DFT results

Ge2Si (P-3m1) (-0.75% biaxial strain in the (0001) plane) was studied in hybrid DFT (HSE06), where its calculated direct band gap equals 1.296 eV.

Within DFT (r2SCAN), MgSO4 (Cmcm) (at 2.5 GPa) is found to have a lattice parameter a of 5.153 Å, a b-axis length of 7.787 Å, a cell length c of 6.321 Å, a ρ$_{calc}$ of 3.152 g/cc, an average distance from each atom to its closest neighbor of 1.555 Å and a distance from sulfur to the closest atom in its first coordination shell of 1.448 Å. In the lab, MgSO4 (Cmcm) shows a = 5.175, b = 7.876, c = 6.495 Å (300 K, neutron powder diffraction, on the paper's own axes). In the lab, MgSO4 (orthorhombic, Cmcm) at ambient pressure shows a density of 2.96 g/cm³.

MoRu$_2$Ni (P$\bar{6}$m2) (at 3 GPa) was studied in DFT (r2SCAN), where its ρ$_{0λ}$ within the basal plane equals 5.422 10⁻¹⁶ Ω m² and its (ρλ)_c equals 6.554 10⁻¹⁶ Ω m².

BiSBr (P21/m) (+0.8% biaxial strain in the (100) plane) was studied in evGW@r2SCAN, where its calculated energy band gap equals 2.64 eV. Measurements on unstrained BiSBr (Pnma) find a band gap of 1.95 eV (experimental value quoted from Springer Materials).